Computed values

crystal	symmetry	functional	remark	bulk modulus B0 [GPa]	observed
GdY2Ag3In3	Amm2	PET-OMat-S (machine-learned potential)	-	67	-
In3Ni	P4_2/mnm, No. 136	PBEsol	-	73	-
Br6CaPb2	C2/m, No. 12	rVV10	-	21	-
AlNiPt	Pnma, No. 62	EAM (force field)	-	167	-
CrMo4Nb	P4/mmm, No. 123	PBEsol	-	259	-
SSbSc4Te3	Cm, No. 8	PET-OMat-S (machine-learned potential)	-	50	-
Zr3O2	R-3c	SevenNet-l3i5 (machine-learned potential)	-	228	-
MnPdTe4	C2/m, No. 12	PBEsol	-	51	-
Sc3HfO	Cm	PBEsol	-	94	-
GaNiZr4	I422, No. 97	MACE-MPA-0 (machine-learned potential)	-	101	-
Au6AgIn2	P42/mnm	PET-OMAD-S (machine-learned potential)	-	124	-
GeMnY	P4/nmm, No. 129	r2SCAN	doubtful	84	-
BaO9Si3Sr2	R3m, No. 160	rigid-ion Morse (force field)	-	145	-
CsHfTe5U	Pmma, No. 51	PET-OMat-S (machine-learned potential)	-	15	-
Nb8Ni	I4/mmm, No. 139	PET-OMat-S (machine-learned potential)	-	179	-
AgAu3Cr2Pd2	Fmmm, No. 69	PBEsol	-	164	-
Mg2STe	Cm, No. 8	LDA	-	40	-
HgPo	Fm-3m	HISS	-	54	-
YAuAgIn	Imm2	PBEsol	-	99	-
S5Se5Sn4Ti	Cm, No. 8	PET-OMAD-S+D3(BJ) (machine-learned potential)	doubtful: it relaxed to a cell whose proportions differ from the given one's by over 8%	45	-
AuC2Ti4Zn	P-6m2, No. 187	PBEsol	-	151	-
As3In4Na4P	P1, No. 1	r2SCAN	-	32	-
In2Rh3Ti	Cmmm, No. 65	MACE-MPA-0 (machine-learned potential)	-	142	-
Ge3Ni2Zr2	Cmcm, No. 63	MACE-MPA-0 (machine-learned potential)	-	148	-
rock-salt strontium monosulfide	Fm-3m, No. 225	PBEsol	-	53	bulk modulus 58 GPa (powder)
Co4Hf5Zn	P4/mmm, No. 123	MACE-MPA-0 (machine-learned potential)	-	136	-
AlNZr2	C2/m, No. 12	PBEsol	-	146	-
Sc4As2PSe	P4/mmm	PBEsol	-	97	-
BeHgS2	Pmn2_1, No. 31	r2SCAN	-	71	-
C2N5Ti7	C2/m, No. 12	GFN1-xTB (tight binding)	-	244	-
Al6Co3NiW6	P-6, No. 174	SevenNet-0 (machine-learned potential)	-	184	-
GeHfTi	I4/mmm, No. 139	PBEsol	-	141	-